Computed values

According to PET-OMat-S+D3(BJ) (machine-learned potential), cubic KNa2P (Fm-3m) has a frequency of the lowest Γ-point optical mode (negative values denote imaginary frequencies) of 138.2 cm⁻¹.

At the PET-OMat-S (machine-learned potential) level, trigonal CaMoAsO6 (P312) shows a frequency of the lowest Γ-point optical mode (negative values denote imaginary frequencies) of 138.0 cm⁻¹.

At the PET-OMat-S (machine-learned potential) level, cubic Ti2NbSn (Fm-3m) shows a frequency of the lowest Γ-point optical mode (negative values denote imaginary frequencies) of 147.5 cm⁻¹.

According to r²SCAN, monoclinic KRbLaBiSe4 (P2/m) has a frequency of the lowest Γ-point optical mode (negative values denote imaginary frequencies) of 25.74 cm⁻¹, an average electronic part of the relative permittivity of 6.100 and a n∞ (orientational average) of 2.470.

According to PET-OMat-S (machine-learned potential), RbNaTe (P4/nmm) has a frequency of the lowest Γ-point optical mode (negative values denote imaginary frequencies) of 50.95 cm⁻¹, a direction-averaged lattice contribution to the thermal conductivity at 300 K of 1.065 W/(m K), a phonon thermal conductivity perpendicular to the c-axis at 300 K of 1.209 W/(m K), a κL along the c axis at 300 K of 0.777 W/(m K) and an average lattice thermal conductivity of the isotopically pure crystal at 300 K of 1.072 W/(m K).

According to LDA, ZrVI6 (P-31m) (remark: not the ground state) has a frequency of the lowest Γ-point optical mode (negative values denote imaginary frequencies) of 38.44 cm⁻¹.

According to PBEsol, tetragonal Zr2Co (I4/mcm) has a frequency of the lowest Γ-point optical mode (negative values denote imaginary frequencies) of 72.84 cm⁻¹.

According to PET-OMAD-S (machine-learned potential), Cs2LiInF6 (P-3m1) (+2.25% shear strain between [11-20] and [0001]) has a frequency of the lowest Γ-point optical mode (negative values denote imaginary frequencies) of 37.99 cm⁻¹.

At the HSE06 level, tetragonal Mg6GaSn (P4/mmm) shows a frequency of the lowest Γ-point optical mode (negative values denote imaginary frequencies) of 76.77 cm⁻¹.

According to PBEsol, rhombohedral Sr4Ga2Al (R-3m) has a frequency of the lowest Γ-point optical mode (negative values denote imaginary frequencies) of 67.35 cm⁻¹, a phonon-limited basal-plane resistivity at 300 K of 112.7 micro-ohm cm, a c-axis electron-phonon resistivity at 300 K of 127.4 micro-ohm cm, an electron-phonon coupling constant λ of 0.594 and an electron mean free path at 300 K of 2.609 nm.

At the r²SCAN level, orthorhombic MgPb2Sn2Se5 (Imm2) shows a frequency of the lowest Γ-point optical mode (negative values denote imaginary frequencies) of -69.21 cm⁻¹.

At the PBEsol level, Ca2PI (P-3m1) shows a frequency of the lowest Γ-point optical mode (negative values denote imaginary frequencies) of 17.83 cm⁻¹, an average electronic part of the relative permittivity of 6.204 and a n∞ (orientational average) of 2.491.

At the PET-OMat-S (machine-learned potential) level, rhombohedral ordered In0.5Al2.5N2Sb (R3) shows a frequency of the lowest Γ-point optical mode (negative values denote imaginary frequencies) of 60.85 cm⁻¹.

At the r2SCAN+D3(BJ) level, tetragonal Ag2InBS4 (I-4) (+1% biaxial strain in the (001) plane) shows a frequency of the lowest Γ-point optical mode (negative values denote imaginary frequencies) of 23.54 cm⁻¹, an average electronic part of the relative permittivity of 6.813 and a n∞ (orientational average) of 2.610.

At the HSE06 level, orthorhombic Co2C (Pnnm) (-2.25% biaxial strain in the (001) plane) shows a frequency of the lowest Γ-point optical mode (negative values denote imaginary frequencies) of 158.3 cm⁻¹.

At the LDA+U level, 2H-AuAlO2 (P63/mmc) shows a frequency of the lowest Γ-point optical mode (negative values denote imaginary frequencies) of 59.34 cm⁻¹.

According to r²SCAN, BaLaPd2P2 (P-3m1) has a frequency of the lowest Γ-point optical mode (negative values denote imaginary frequencies) of 68.68 cm⁻¹.

According to PBEsol, tetragonal RuPtAl2 (P4/mmm) has a frequency of the lowest Γ-point optical mode (negative values denote imaginary frequencies) of 134.6 cm⁻¹, a phonon-limited basal-plane resistivity at 300 K of 2.952 micro-ohm cm, a c-axis electron-phonon resistivity at 300 K of 4.075 micro-ohm cm, an electron-phonon coupling constant λ of 0.079 and an electron mean free path at 300 K of 70.28 nm.

According to rVV10, 2H-SnS2 (P-3m1) has a frequency of the lowest Γ-point optical mode (negative values denote imaginary frequencies) of 183.0 cm⁻¹, a direction-averaged lattice contribution to the thermal conductivity at 300 K of 7.766 W/(m K), a phonon thermal conductivity perpendicular to the c-axis at 300 K of 10.57 W/(m K) and an average lattice thermal conductivity of the isotopically pure crystal at 300 K of 7.893 W/(m K). Experiment gives SnS2 (P-3m1) a thermal conductivity of 3.45 W/(m K) (nanostructure, 16 nm, in the basal plane, 295 K, microfabricated thermoelectric measurement platform).

At the r²SCAN level, tetragonal ordered Ge0.6Si0.4 (I4_1/amd) shows a frequency of the lowest Γ-point optical mode (negative values denote imaginary frequencies) of 70.76 cm⁻¹.

According to PET-MAD-S 1.6 (machine-learned potential), orthorhombic RhPtZnGa (Pmmm) has a frequency of the lowest Γ-point optical mode (negative values denote imaginary frequencies) of 108.5 cm⁻¹.

At the PBEsol level, trigonal MgZn5S4Se2 (P3m1) (+2% biaxial strain in the (0001) plane, other dimensions held) shows a frequency of the lowest Γ-point optical mode (negative values denote imaginary frequencies) of 35.32 cm⁻¹, an average electronic part of the relative permittivity of 6.120, a n∞ (orientational average) of 2.474 and an extraordinary minus ordinary refractive index of -0.026.

At the PET-OMat-S (machine-learned potential) level, C16 Zr2Ni (I4/mcm) (+2.25% uniaxial strain along [110], other dimensions held) shows a frequency of the lowest Γ-point optical mode (negative values denote imaginary frequencies) of 95.05 cm⁻¹.

At the PBEsol level, monoclinic PdCu (C2/m) (on the lattice of PdAu) shows a frequency of the lowest Γ-point optical mode (negative values denote imaginary frequencies) of 70.66 cm⁻¹.

According to r²SCAN, Fe2NiGa (F-43m) has a frequency of the lowest Γ-point optical mode (negative values denote imaginary frequencies) of 216.4 cm⁻¹.

According to PBEsol, LaRu2 (Fd-3m) (on the lattice of LaCo2) has a frequency of the lowest Γ-point optical mode (negative values denote imaginary frequencies) of -79.81 cm⁻¹.

At the PBEsol level, hexagonal LiVTe2 (P6_3/mmc) (-1% biaxial strain in the (0001) plane) shows a frequency of the lowest Γ-point optical mode (negative values denote imaginary frequencies) of 34.78 cm⁻¹.

According to N12, Mg2Si (Fm-3m) (+1% biaxial strain in the (111) plane) has a frequency of the lowest Γ-point optical mode (negative values denote imaginary frequencies) of 262.2 cm⁻¹.

According to PBEsol, WIn2SbO8 (Cmmm) has a frequency of the lowest Γ-point optical mode (negative values denote imaginary frequencies) of 92.49 cm⁻¹.

According to PET-MAD-S 1.6 (machine-learned potential), trigonal Ag2Zn3 (P-3m1) has a frequency of the lowest Γ-point optical mode (negative values denote imaginary frequencies) of 53.22 cm⁻¹.

According to r²SCAN, orthorhombic RbKPdBr4 (Pmmm) (at 3 GPa) has a frequency of the lowest Γ-point optical mode (negative values denote imaginary frequencies) of 71.95 cm⁻¹.

According to r²SCAN, hexagonal VAl5 (P6_322) has a frequency of the lowest Γ-point optical mode (negative values denote imaginary frequencies) of 155.2 cm⁻¹.